When the (110) surface of AlSb (F-43m) is measured, the ionisation energy is 5.22 eV ((110) face). We ran DFT (PBEsol) on the (110) surface of aluminum antimonide (AlSb) (thickness t = 8.7 Å) and found that its IP is 4.90 eV.

When a nanosheet of Pt2SnS2Se4 is calculated with LAK, the IP is 6.36 eV.

When the (100) surface of AlPO4 [I-4, no. 82] (thickness t = 5.1 Å) is calculated with HSE06@PBE, the IP is 9.81 eV.

We ran SCAN on a nanosheet of GeSb2Se2Te2 [R3m, no. 160] (1-layer slab) (remark: doubtful) and found that its IP is 5.91 eV.

When the (100) surface of gallium aluminum arsenide (GaAl2As3) [I-4m2, no. 119] (thickness t = 6.0 Å) is calculated with r2SCAN meta-GGA, the IP is 5.49 eV.

We ran DFT-LDA on a nanosheet of PtSnS2Se2 [P2/m, no. 10] (1-layer slab) and found that its IP is 6.12 eV.

When the (010) surface of indium gallium antimonide (InGa2Sb3) [Imm2, no. 44] (thickness t = 13.5 Å) is calculated with PBE+D3(BJ), the IP is 4.47 eV.

When a nanosheet of ordered GaSe0.5S0.5 [R3m, no. 160] (2-layer stack) is calculated with HSE06@PBE (remark: doubtful), the IP is 5.89 eV.

As measured, ZnO (P63mc) has an ionisation energy of 7.4 eV. When the (110) surface of zinc oxide (ZnO) [F-43m, no. 216] (thickness t = 6.4 Å) is calculated with DFT-LDA, the IP is 6.31 eV.

When a nanosheet of 1T-PtSe2 [P-3m1, no. 164] (1-layer slab) is calculated with DFT-LDA, the IP is 5.88 eV.

We ran DFT-LDA on a sheet of ZnSnS2 [R3m] (2 layers) (remark: doubtful) and found that its IP is 5.69 eV.

We ran DFT (PBEsol) on the (010) surface of TiGeO4 [Cmmm, no. 65] (thickness t = 12.9 Å) and found that its IP is 7.79 eV.

We ran r²SCAN+rVV10 on a sheet of BiSb3Se2Te4 and found that its IP is 5.13 eV.

When a nanosheet of SnCdI3Br [Cm, no. 8] (2-layer stack) is calculated with rev-vdW-DF2 (remark: doubtful), the IP is 6.01 eV.

We ran revPBE on a thin (001)-oriented layer of strontium sulfide (SrS) (roughly 12 Å in thickness, outermost Sr sites occupied by Pb) and found that its IP is 4.58 eV.

When the (0001) surface of indium copper oxide (InCu3O2) [R-3m, no. 166] (thickness t = 6.5 Å) is calculated with DFT (PBEsol), the IP is 4.78 eV.

When a nanosheet of 1T-HfS2 [P-3m1, no. 164] (2-layer stack) is calculated with optB88-vdW, the IP is 6.74 eV.

When the (11-20) surface of ordered GaAs0.5Sb0.5 [P3m1, no. 156] (thickness t = 10.6 Å) is calculated with DFT (PBEsol), the IP is 4.85 eV.

We ran DFT (PBEsol) on the (110) surface of diamond (C) (H-terminated 3.8 Å slab) and found that its IP is 3.85 eV.

We ran HSE06@PBE on the (0001) surface of gallium selenide (Ga2Se3) [P6122, no. 178] (thickness t = 9.6 Å) and found that its IP is 6.33 eV.

When the (010) surface of ordered In0.8Al0.2Sb [Cm, no. 8] (thickness t = 6.9 Å) is calculated with r2SCAN meta-GGA, the IP is 4.88 eV.

In the lab, WS2 (R3m) shows an ionisation energy of 5.74 eV (film, 1 layer). When a nanosheet of 3R-WS2 (3-layer stack) is calculated with HSE06@PBE (remark: doubtful), the IP is 5.20 eV.

We ran PBE+D3(BJ) on a nanosheet of ZnPTe3 [C2/m, no. 12] (1-layer slab) and found that its IP is 4.80 eV.

When the (100) surface of hafnium tin oxide (HfSnO4) [Cmmm, no. 65] (thickness t = 13.6 Å) is calculated with r2SCAN meta-GGA, the IP is 7.78 eV.